DFT results

DD-r2SCANH with spin-orbit coupling gives HfGeSe3 (Pnma) a calculated energy gap of 1.5 eV. DFT-HSE06 gives orthorhombic Rb16MnFe15F48 (#69) a calculated energy gap of 4.0 eV. DFT-HSE06 predicts that rhombohedral CaCdHf2O6 (#146) has a calculated energy gap of 5.3 eV. r2SCANh gives Zn17RhW18N36 (C2/m) a calculated energy gap of 0.7 eV. G0W0 with spin-orbit coupling gives 4H-SnSe2 (P63mc) a calculated energy gap of 0.9 eV. In experiments on SnSe2 (P-3m1), the band gap is 1.03 eV (n-type). DFT-HSE06 predicts that Sr3Ga2O6 (P1) has a calculated energy gap of 4.5 eV. DFT-HSE06 predicts that Dy3InSe2 (P-3m1) (remark: 4f levels left out) has a calculated energy gap of 0.0 eV. DFT-r2SCAN gives orthorhombic MnRu6Al5 (#65) a calculated energy gap of 0.0 eV. DFT-HSE06 predicts that LiGdO2 (Pnma) has a calculated energy gap of 6.0 eV. DFT-HSE06 predicts that monoclinic Mg16Cr7SbN24 (#6) has a calculated energy gap of 1.8 eV. DD-RSH-CAM with spin-orbit coupling predicts that tetragonal CdIn2F4 (#139) has a calculated energy gap of 4.0 eV. DFT-HSE06 predicts that triclinic AgCu3Al4Te8 (#1) has a calculated energy gap of 2.2 eV. DD-r2SCANH with spin-orbit coupling gives monoclinic Al2Sn2O7 (#15) a calculated energy gap of 5.6 eV. DFT-HSE06 gives trigonal BiZn32Ta15O72 (#143) a calculated energy gap of 3.3 eV. DFT-HSE06 predicts that NaCa3Al5SiO13 (P1) has a calculated energy gap of 5.1 eV. DFT-HSE06 predicts that trigonal BiGaTeO6 (#149) has a calculated energy gap of 3.6 eV. Measurements on BiGaTeO6 (P312) find a band gap of 3.49 eV (298 K, UV-vis diffuse reflectance).